the gas-phase reaction BiMe3 + HF → BiMe2F + CH4 by ωB97M(2)//PBE0-D3(BJ) (remark: not checked against measurements) -> heat of reaction at 298 K (ΔH, negative if exothermic) -80.8 kJ mol⁻¹
unimolecular decomposition of the free RhH(CO)3 cation to H + Rh(CO)3⁺ by ωB97M-V//ωB97X-D3(BJ) (remark: not checked against measurements) -> ΔE_diss(0 K) 2.15 eV
adsorbate-free Ru (0001) facet, Cl atom (bonded to Mo, and to Ru of the surface; one of 2 alike) of intact adsorbed MoCl5, coverage 0.99 × 10¹⁴ cm⁻² by PBEsol ΔSCF on r²SCAN+rVV10 geometries (remark: its lab check passed, but had no case like this) -> BE(Cl 2p3/2) relative to the Fermi edge with single-line experimental calibration 198.73 eV
Nb_Si in the surface plane of C54-TiSi2(111) (Si termination), lattice parameters a < b < c, Nb moves off the lattice site on relaxation by rev-vdW-DF2 (remark: this method missed its lab check on pure metals; the clean surface is partly reconstructed) -> substitutional formation energy E_form (Nb supplied by solid niobium, Si removed to solid silicon) 1.48 eV, E_seg (vs. equivalent site 4.4 Å deep, negative when this site is preferred) 0.02 eV
gas-phase reaction NHCl2 → NCl2 + H by ωB97M-V//PBE0-D3(BJ) (remark: not checked against measurements) -> bond strength as the dissociation enthalpy at T = 298 K 335.8 kJ mol⁻¹, reaction free energy at 298 K and 1 bar 303 kJ mol⁻¹, reaction free energy at 500 K and 1 bar 279 kJ mol⁻¹, reaction free energy at 700 K and 1 bar 255 kJ mol⁻¹
(111)-oriented polar orthorhombic Hf0.5Zr0.5O2 (space group Pca2_1) between short-circuited (0001)-oriented ruthenium electrodes, 6 cation planes thick, ordered alloy, hcp Ru strained to fit the film, abrupt single-domain model, polarization counted from cubic fluorite, polarized from bottom to top, with one O vacancy just under cation plane 3 from the bottom (by its place in the cubic fluorite), on a site that is fourfold in the bulk, one per 45 Å², neutral cell by r²SCAN+rVV10 (remark: not checked against measurements) -> distance from the removed atom's site to the nearest zirconium after ionic relaxation 2.24 Å, distance from the removed atom's site to the nearest oxygen after ionic relaxation 2.41 Å, distance from the removed atom's site to the nearest hafnium after ionic relaxation 2.10 Å
bare Ge(001)-2×1 surface, reaction GaCl3(g) → GaCl2* + Cl* (dissociative adsorption; the two halves go to opposite ends of two neighbouring dimers) at whichever two nearby dimer atoms give the lowest path (bare Ge and bare Ge), 2.56 nm² surface cell by rev-vdW-DF2//r²SCAN+rVV10 (remark: r2SCAN+rVV10 missed its lab check on barriers; a higher saddle may lie on the way; a lower path may exist; other bonds change too) -> energy barrier of the reverse step 0.52 eV
removal of PF3 from gaseous Mo(PF3)5 to leave Mo(PF3)4 by r²SCAN-D4//ωB97X-D3(BJ) (remark: not checked against measurements) -> 0 K bond dissociation energy 1.71 eV
D022 Pd3Ta (I4/mmm, No. 139) by r2SCAN meta-GGA -> a-axis length 3.896 Å, c-axis length 8.008 Å; vs observed: a = 3.88, c = 7.978 Å (diffraction)
otherwise H-covered Si(001)-2×1, reaction SiH2Cl* + H* → SiH2* + HCl(g) (elimination from an adsorbed fragment; the group's Cl leaves with the other site's H) at the two atoms of one dimer (Ge-SiH2Cl and Ge-H), 2.36 nm² cell by r²SCAN+rVV10 (remark: not checked against measurements; a lower path may exist; the path's product lies well above the lowest) -> energy barrier of the reverse surface reaction, from adsorbed products 0.26 eV
parallel-stacked bilayer H-MoTe2 (AbA BcB), biaxially strained by -1%, stacking written from the bottom layer up, anion sites capitalized by rev-vdW-DF2 with spin-orbit coupling (remark: not checked against measurements) -> VBM at K relative to the vacuum level above -4.916 eV, wavefunction weight on layer 1 from the bottom at the valence band edge Ev 2 %, wavefunction weight on layer 2 from the bottom at the valence band edge Ev 98 %, energy of the conduction band bottom at 0.61 of the Γ-to-K line with the top-side vacuum level set to zero -4.057 eV, wavefunction weight on layer 1 from the bottom at the conduction band edge Ec 59 %, wavefunction weight on layer 2 from the bottom at the conduction band edge Ec 41 %
amorphous InGaZnO4 with a low mass density of 5.53 g cm⁻³, Ga atom (bonded to 4 O at 1.82 to 1.86 Å), undefected host, quenched structure no. 1 by r2SCAN meta-GGA (remark: such values missed their lab check; a learned potential made the glass) -> ⁷¹Ga quadrupolar coupling constant C_Q 12.1 MHz, quadrupole asymmetry parameter η 0.28